First-principles data

rubidium cadmium yttrium bromide RbCdYBr₆ (#149) / PET-OMAD-S (machine-learned potential) / average volume per atom 37.0 Å^3/atom
RbKZnSn intermetallic (#11), (001) plane strained biaxially by +3.6% / r²SCAN+D3(BJ)-ATM / average volume per atom 37.4 Å^3/atom
strontium palladium antimonide SrPdSb (#194) / BEEF-vdW / average volume per atom 28.4 Å^3/atom
Pb₃GeSe₄ (#166) / PET-MAD-S 1.6 (machine-learned potential) / average volume per atom 27.8 Å^3/atom
BaYZn₃Ag intermetallic (#9) / PET-OMat-S (machine-learned potential) / average volume per atom 24.8 Å^3/atom
V2IrCu (P4/mmm) / r²SCAN+SOC / average volume per atom 13.2 Å^3/atom
MnGa₂ intermetallic (#123) / r2SCAN meta-GGA / average volume per atom 16.3 Å^3/atom
CaLaIn4 (Imm2), -1% uniaxial strain along [100] / DFT (PBEsol) / average volume per atom 26.8 Å^3/atom
barium calcium silver arsenide BaCaAg₂As₂ (#164) / r²SCAN+SOC / average volume per atom 24.8 Å^3/atom
In3Ga3As4P2 (P3m1) / PET-MAD-S 1.6 (machine-learned potential) / average volume per atom 24.7 Å^3/atom
SrSnSSe (#25) / PET-OMAD-S (machine-learned potential) / average volume per atom 27.3 Å^3/atom
HfTiSe₂Te₂ (#6), (100) plane strained biaxially by +1% / vdW-DF-C09 / average volume per atom 25.3 Å^3/atom
kesterite Cu₂ZnSnSe₄ (#82), (001) plane strained biaxially by -1% / r2SCAN meta-GGA / average volume per atom 22.9 Å^3/atom [experimental value: unstrained Cu2ZnSnSe4 (I-42m): volume 22.93 Å³/atom (diffraction)]
titanium tungsten oxide Ti₆WO₁₂ (#148) / HSEsol / average volume per atom 10.1 Å^3/atom
strontium iron phosphide SrFe₂P₂ (#139) / PET-OMAD-S (machine-learned potential) / average volume per atom 15.8 Å^3/atom
SrGaPO (#156) / PBEsol+D3 / average volume per atom 19.3 Å^3/atom
F (#176), external pressure of 2 GPa / HSE06+D3 (remark: doubtful: the pseudopotential, basis or grid may have caused an error) / average volume per atom 14.2 Å^3/atom
B3As2Sb (P-4m2) / PBE0+SOC / average volume per atom 14.9 Å^3/atom
Hf₄PtCu intermetallic (#123) / SevenNet-0 (machine-learned potential) / average volume per atom 19.4 Å^3/atom
Zr₄PdLi intermetallic (#123) / DFT (PBEsol) / average volume per atom 19.9 Å^3/atom
HfNbAg intermetallic (#129) / optB88-vdW / average volume per atom 19.0 Å^3/atom
manganese gallium germanide MnGaGe (#129), ε_[100] = -0.8%, uniaxial / AM05 / average volume per atom 14.4 Å^3/atom
palladium platinum nickel telluride PdPtNi₂Te₈ (#12) / HSE06+D3(BJ) / average volume per atom 22.0 Å^3/atom
hafnium zirconium nitride Hf₂ZrN (#65) / DFT (PBEsol) / average volume per atom 17.2 Å^3/atom
CuIn₂PSe₂ (#119), external pressure of 4 GPa / WC / average volume per atom 23.8 Å^3/atom
gallium sulfide GaS (#58), ε_[100] = +1%, uniaxial / r2SCAN meta-GGA / average volume per atom 22.9 Å^3/atom [experimental value: unstrained GaS (P63/mmc): volume 21.57 Å³/atom (diffraction)]
magnesium lanthanum copper phosphide MgLaCuP₂ (#156) / DFT-LDA / average volume per atom 19.5 Å^3/atom
MgRuIrGa intermetallic (#216) / PET-OMat-S (machine-learned potential) / average volume per atom 14.4 Å^3/atom
AlLa₃Y₂ intermetallic (#123) / DFT (PBEsol) / average volume per atom 30.9 Å^3/atom
strontium scandium bismuth oxide Sr₂ScBiO₆ (#148) / LC-ωPBE / average volume per atom 13.6 Å^3/atom
tantalum niobium tungsten carbide TaNbW₂C₂ (#6) / r2SCAN meta-GGA / average volume per atom 13.1 Å^3/atom
zinc-blende CoN, external pressure of 3 GPa / DFT (PBEsol) / average volume per atom 9.1 Å^3/atom